Simulation summary

GGA-PBEsol run on tetragonal CsZn4P2As [P4/mmm] (remark: without LO-TO splitting) finished: highest-frequency Γ mode without LO–TO splitting = 311 cm^-1
GGA-PBEsol run on Na2ScAsS4 [P2/m] (remark: without LO-TO splitting) finished: highest-frequency Γ mode without LO–TO splitting = 321 cm^-1
GGA-PBEsol run on LiBr [P42/mnm] (remark: without LO-TO splitting) finished: highest-frequency Γ mode without LO–TO splitting = 365 cm^-1 [experiment: LiBr (Fm-3m): highest zone-centre phonon = 170 cm⁻¹ (film, far-infrared transmission)]
GGA-PBEsol run on hexagonal BeZn2STe2 [P6_3mc], +3% (11-20) biaxial strain (remark: without LO-TO splitting) finished: highest-frequency Γ mode without LO–TO splitting = 547 cm^-1
r2SCAN+rVV10 run on 2H-MoTe2 [P63/mmc], -0.5% uniaxial strain along [11-20] (remark: without LO-TO splitting) finished: highest-frequency Γ mode without LO–TO splitting = 293 cm^-1 [experiment: unstrained MoTe2 (P63/mmc): highest zone-centre phonon = 290 cm⁻¹ (micro-Raman)]
r²SCAN run on TiCuPtAl [F-43m] (remark: without LO-TO splitting) finished: highest-frequency Γ mode without LO–TO splitting = 288 cm^-1
LDA run on orthorhombic La2Ag2Al [Immm] (remark: without LO-TO splitting) finished: highest-frequency Γ mode without LO–TO splitting = 263 cm^-1
HSE run on L12 Ni3Co (remark: doubtful: the cells may be in different spin or electronic states, so their differences needn't come from the stated change; without LO-TO splitting) finished: highest-frequency Γ mode without LO–TO splitting = 296 cm^-1
rVV10 run on trigonal HgAlSCl [P3m1] (remark: without LO-TO splitting) finished: highest-frequency Γ mode without LO–TO splitting = 568 cm^-1
r²SCAN run on rhombohedral AuLaO2 [R-3m] (remark: without LO-TO splitting) finished: highest-frequency Γ mode without LO–TO splitting = 638 cm^-1
r²SCAN run on hexagonal Hf2GeN [P6_3/mmc] (remark: without LO-TO splitting) finished: highest-frequency Γ mode without LO–TO splitting = 526 cm^-1
vdW-DF3-opt1 run on rock-salt CdSe, at a pressure of 1 GPa (remark: without LO-TO splitting) finished: highest-frequency Γ mode without LO–TO splitting = 104 cm^-1 [experiment: CdSe (wurtzite, P63mc) at ambient pressure: zone-centre TO phonon = 21 meV, or 169 cm⁻¹ (300 K, E1)]
GGA-PBEsol run on LaNbGe [P4/nmm] (remark: without LO-TO splitting) finished: highest-frequency Γ mode without LO–TO splitting = 248 cm^-1
r²SCAN run on trigonal MgTlO6I [P312], at a pressure of 16 GPa (remark: without LO-TO splitting) finished: highest-frequency Γ mode without LO–TO splitting = 786 cm^-1
HSE12s+SOC run on tetragonal BaAg2Pb2 [I4/mmm] (remark: without LO-TO splitting) finished: highest-frequency Γ mode without LO–TO splitting = 117 cm^-1
HSE run on D022 TaNi3 [I4/mmm], -1.2% (100) biaxial strain (remark: without LO-TO splitting) finished: highest-frequency Γ mode without LO–TO splitting = 265 cm^-1
SOGGA run on cubic Au2ZnGe [Fm-3m] (remark: without LO-TO splitting) finished: highest-frequency Γ mode without LO–TO splitting = 122 cm^-1
HISS+SOC run on rhombohedral BaSbO3 [R-3], -0.75% (11-20) biaxial strain (remark: without LO-TO splitting) finished: highest-frequency Γ mode without LO–TO splitting = 701 cm^-1 [experiment: unstrained BaSbO3 (breathing-distorted cubic perovskite, Fm-3m): highest zone-centre phonon = 672 cm⁻¹ (powder, Raman scattering)]
PET-OMat-S (machine-learned potential) run on wurtzite BeTe, at a pressure of 2 GPa (remark: without LO-TO splitting) finished: highest-frequency Γ mode without LO–TO splitting = 522 cm^-1 [experiment: BeTe (F-43m): highest zone-centre phonon = 461 cm⁻¹ (film, Raman scattering)]
GGA-PBEsol run on monoclinic ordered In0.75Ga0.25As0.25P0.25Sb0.5 [Cm], -1% (001) biaxial strain (remark: without LO-TO splitting) finished: highest-frequency Γ mode without LO–TO splitting = 335 cm^-1
GGA-PBEsol run on tetragonal Sc2ZrN3 [I4/mmm] (remark: without LO-TO splitting) finished: highest-frequency Γ mode without LO–TO splitting = 580 cm^-1
r²SCAN run on hexagonal Ca2PdCuP2 [P-6m2] (remark: without LO-TO splitting) finished: highest-frequency Γ mode without LO–TO splitting = 340 cm^-1
HSE run on hexagonal Cu3Sn [P6_3/mmc], -1% (0001) biaxial strain (remark: without LO-TO splitting) finished: highest-frequency Γ mode without LO–TO splitting = 203 cm^-1
r²SCAN run on Cd4SSe3 [R3m], -1% biaxial strain in the (0001) plane (remark: without LO-TO splitting) finished: highest-frequency Γ mode without LO–TO splitting = 277 cm^-1
HSE run on CsCl-type PdCu, -1% (111) biaxial strain (remark: without LO-TO splitting) finished: highest-frequency Γ mode without LO–TO splitting = 219 cm^-1
PET-OMat-S (machine-learned potential) run on trigonal ordered Sn2ZnSe0.5Te2.5 [P3m1] (remark: without LO-TO splitting) finished: highest-frequency Γ mode without LO–TO splitting = 152 cm^-1
MACE-MPA-0 (machine-learned potential) run on tetragonal FeIrSi2 [P4/mmm] (remark: doubtful: it relaxed to a cell whose proportions differ from the given one's by over 8%; without LO-TO splitting) finished: highest-frequency Γ mode without LO–TO splitting = 318 cm^-1
PET-OMAD-S (machine-learned potential) run on orthorhombic HgPb3S3Se [Pmmm] (remark: without LO-TO splitting) finished: highest-frequency Γ mode without LO–TO splitting = 193 cm^-1
GGA-PBEsol run on monoclinic Pt8AgAu [P2/m] (remark: without LO-TO splitting) finished: highest-frequency Γ mode without LO–TO splitting = 209 cm^-1
GGA-PBEsol run on TaIrGe [P-62m] (remark: without LO-TO splitting) finished: highest-frequency Γ mode without LO–TO splitting = 282 cm^-1
r²SCAN run on cubic ordered MgZn0.25Cd0.75In [P-43m] (remark: without LO-TO splitting) finished: highest-frequency Γ mode without LO–TO splitting = 205 cm^-1
GGA-PBEsol run on tetragonal Al2Se2Te [I4_1md], at a pressure of 8 GPa (remark: without LO-TO splitting) finished: highest-frequency Γ mode without LO–TO splitting = 465 cm^-1